Q: What does r2SCAN give for In2GaBAs4 (space group Pmm2)?
A: The mean atomic volume is 23 Å^3/atom.

Q: What does LDA give for Mg2Pd3Sb (space group P-3m1)?
A: The mean atomic volume is 16 Å^3/atom.

Q: What does r2SCAN give for MgAs2 (space group I4_122)?
A: The mean atomic volume is 24 Å^3/atom.

Q: What does MS-B86bl give for Sc2ZrZn (space group P4/mmm)?
A: The mean atomic volume is 22 Å^3/atom.

Q: What does TM give for NaCl-type indium monotelluride?
A: The mean atomic volume is 29 Å^3/atom.
When it is measured, the volume is 29.22 Å³/atom (diffraction).

Q: What does HSE12s give for Ti2Ag (space group I4/mmm) (-1% uniaxial strain along [001])?
A: The mean atomic volume is 17 Å^3/atom.

Task: estimate the PET-MAD-S 1.6+D3(BJ) (machine-learned potential) result for ThO2 (space group Fm-3m) (-0.75% uniaxial strain along [111]).
Answer: mean atomic volume 15 Å^3/atom
Experimentally, unstrained ThO2 (Fm-3m) has a volume of 14.63 Å³/atom (diffraction).

Q: What does HSE12 give for In2Cu (space group C2/c)?
A: The mean atomic volume is 21 Å^3/atom.